| Formula | Symmetry | System | Functional | Remark | Result | measured |
|---|---|---|---|---|---|---|
| LiAlBiNbO6 | Pm, No. 6 | - | PBEsol | - | mass density 6.096 g cm⁻³; mean nearest-neighbour distance 1.927 angstrom; unit-cell parameter a 3.970 angstrom; cell parameter along the b axis 3.855 angstrom; unit cell dimension c 7.686 angstrom; interaxial angle β in the conventional cell 90.91 ° | - |
| B3AlP2As2 | R3m, No. 160 | - | PBE | - | mass density 3.813 g cm⁻³; mean nearest-neighbour distance 2.056 angstrom; unit-cell parameter a 3.416 angstrom; unit cell dimension c 35.06 angstrom; mean distance between the boron site and the 4 closest atoms 2.059 angstrom | - |
| Hf3Ti3CN5 | P2/m, No. 10 | - | PBEsol | - | mass density 9.981 g cm⁻³; mean nearest-neighbour distance 2.159 angstrom; unit-cell parameter a 5.353 angstrom; cell parameter along the b axis 3.114 angstrom; unit cell dimension c 7.595 angstrom; interaxial angle β in the conventional cell 90.13 ° | - |
| rock-salt vanadium(IV) carbide | Fm-3m, No. 225 | +1% biaxial strain in the (001) plane | r²SCAN | - | mass density 5.767 g cm⁻³; mean nearest-neighbour distance 2.065 angstrom; shortest C–neighbor distance in the first coordination shell 2.065 angstrom; maximum first-shell bond length around carbon 2.095 angstrom; out-of-plane strain normal to (001) -0.438 % | unstrained VC (face-centred cubic, Fm-3m): density 5.77 g/cm³ |
| HfTiN2 | P-6m2, No. 187 | - | PBEsol | - | mass density 9.912 g cm⁻³; mean nearest-neighbour distance 2.192 angstrom; unit-cell parameter a 2.978 angstrom; unit cell dimension c 5.548 angstrom; mean distance between the titanium site and the 6 closest atoms 2.175 angstrom | - |
| InLuO3 | P3m1 | - | PBE | - | mass density 8.781 g cm⁻³; mean nearest-neighbour distance 2.199 angstrom; unit-cell parameter a 3.513 angstrom; unit cell dimension c 5.977 angstrom; mean distance between the indium site and the 7 closest atoms 2.336 angstrom | InLuO3 (P63cm): density 8.3 g/cm³ |
| LuGa2AlO6 | Cm | - | PBEsol | - | mass density 6.265 g cm⁻³; mean nearest-neighbour distance 1.872 angstrom; unit-cell parameter a 10.93 angstrom; cell parameter along the b axis 3.293 angstrom; unit cell dimension c 6.763 angstrom; interaxial angle β in the conventional cell 107.8 ° | - |
| AgCuAl2 | Imm2, No. 44 | - | PBE | - | mass density 6.088 g cm⁻³; mean nearest-neighbour distance 2.661 angstrom; unit-cell parameter a 2.900 angstrom; cell parameter along the b axis 8.529 angstrom; unit cell dimension c 4.971 angstrom; mean distance between the silver site and the 12 closest atoms 2.805 angstrom | - |
| CaSnMoO6 | P312, No. 149 | - | PBEsol | - | mass density 4.874 g cm⁻³; mean nearest-neighbour distance 1.994 angstrom; unit-cell parameter a 5.289 angstrom; unit cell dimension c 4.932 angstrom; mean distance between the tin site and the 6 closest atoms 2.066 angstrom | - |
| Sc5AlN6 | C2/m, No. 12 | - | PBEsol | - | mass density 4.322 g cm⁻³; mean nearest-neighbour distance 2.178 angstrom; unit-cell parameter a 10.34 angstrom; cell parameter along the b axis 3.120 angstrom; unit cell dimension c 8.855 angstrom; interaxial angle β in the conventional cell 115.4 ° | - |
| In6AlGaP8 | Amm2 | - | r²SCAN | - | mass density 5.322 g cm⁻³; mean nearest-neighbour distance 2.534 angstrom; unit-cell parameter a 10.66 angstrom; cell parameter along the b axis 7.769 angstrom; unit cell dimension c 7.788 angstrom; mean distance between the phosphorus site and the 2 closest atoms 2.576 angstrom | - |
| PrYAl4 | F-43m, No. 216 | -2% biaxial strain in the (001) plane | PBE | - | mass density 4.608 g cm⁻³; mean nearest-neighbour distance 2.914 angstrom; shortest Al–neighbor distance in the first coordination shell 2.752 angstrom; maximum first-shell bond length around aluminum 2.804 angstrom; out-of-plane strain normal to (001) 1.012 % | - |
| Li6AsO5Cl | F-43m, No. 216 | +2.25% biaxial strain in the (001) plane | PBEsol | - | mass density 2.548 g cm⁻³; mean nearest-neighbour distance 1.938 angstrom; shortest Li–neighbor distance in the first coordination shell 1.950 angstrom; maximum first-shell bond length around lithium 1.985 angstrom; out-of-plane strain normal to (001) -2.051 % | - |
| NbSiC2 | P6_3mc, No. 186 | - | PBE | - | mass density 4.836 g cm⁻³; mean nearest-neighbour distance 1.967 angstrom; unit-cell parameter a 3.225 angstrom; unit cell dimension c 11.06 angstrom; mean distance between the niobium site and the 4 closest atoms 2.090 angstrom | - |
| elemental manganese | Im-3m, No. 229 | - | PBEsol | - | mass density 8.789 g cm⁻³; mean nearest-neighbour distance 2.380 angstrom; unit-cell parameter a 2.748 angstrom; mean distance between the manganese site and the 8 closest atoms 2.380 angstrom | Mn (bcc): density 7.44 g/cm³ (293 K) |
| open-framework elemental silicon (Si24) | - | - | PBE | - | mass density 2.122 g cm⁻³; mean nearest-neighbour distance 2.353 angstrom; unit-cell parameter a 3.852 angstrom; cell parameter along the b axis 10.75 angstrom; unit cell dimension c 12.74 angstrom; shortest distance between silicon and a neighbouring atom 2.348 angstrom | density 2.163 g/cm³ (Si24), a = 3.815, b = 10.684, c = 12.628 Å (single crystal, 100 K, single-crystal X-ray diffraction, on the paper's own axes) |
| Ag2ZnO4 | I4_1/amd, No. 141 | - | PBEsol | - | mass density 6.288 g cm⁻³; mean nearest-neighbour distance 1.969 angstrom; unit-cell parameter a 5.789 angstrom; mean distance between the silver site and the 4 closest atoms 2.000 angstrom | - |
| Si2CGe | P3m1 | at 8 GPa | PBEsol | - | mass density 4.355 g cm⁻³; mean nearest-neighbour distance 2.059 angstrom; shortest C–neighbor distance in the first coordination shell 1.812 angstrom; maximum first-shell bond length around carbon 1.935 angstrom; (V − V0)/V0 -9.702 % | - |
| Sn2Pb3Ge5 | I-4m2, No. 119 | - | PBEsol | - | mass density 6.683 g cm⁻³; mean nearest-neighbour distance 2.695 angstrom; unit-cell parameter a 4.410 angstrom; unit cell dimension c 31.24 angstrom; mean distance between the lead site and the 4 closest atoms 2.725 angstrom | - |
| wolfram | - | - | PBEsol | - | mass density 19.45 g cm⁻³; mean nearest-neighbour distance 2.732 angstrom; unit-cell parameter a 3.155 angstrom; mean distance between the tungsten site and the 8 closest atoms 2.732 angstrom | density 19.25 g/cm³ (bcc, 293 K, X-ray diffraction), a = 3.165 Å (α, bcc, 298 K) |
| Sr2CrCoO6 | P4/mmm | - | PBEsol | - | mass density 5.854 g cm⁻³; mean nearest-neighbour distance 2.025 angstrom; unit-cell parameter a 3.735 angstrom; unit cell dimension c 7.770 angstrom; mean distance between the chromium site and the 6 closest atoms 1.872 angstrom | - |
| HgZn3Se4 | P3m1 | - | PBE | - | mass density 5.847 g cm⁻³; mean nearest-neighbour distance 2.511 angstrom; unit-cell parameter a 4.133 angstrom; unit cell dimension c 13.68 angstrom; mean distance between the selenium site and the 4 closest atoms 2.546 angstrom | - |
| Mn2FeSi | Fm-3m, No. 225 | - | PBE | not the ground state | mass density 7.340 g cm⁻³; mean nearest-neighbour distance 2.424 angstrom; unit-cell parameter a 5.598 angstrom; mean distance between the manganese site and the 8 closest atoms 2.424 angstrom | - |
| perovskite potassium trifluoromagnesate | - | +2% biaxial strain in the (001) plane | PBEsol | - | mass density 3.068 g cm⁻³; mean nearest-neighbour distance 2.168 angstrom; shortest Mg–neighbor distance in the first coordination shell 1.972 angstrom; maximum first-shell bond length around magnesium 2.033 angstrom; out-of-plane strain normal to (001) -1.065 % | unstrained KMgF3 (perovskite, Pm-3m): density 3.151 g/cm³ (single crystal, 298 K, bulk density) |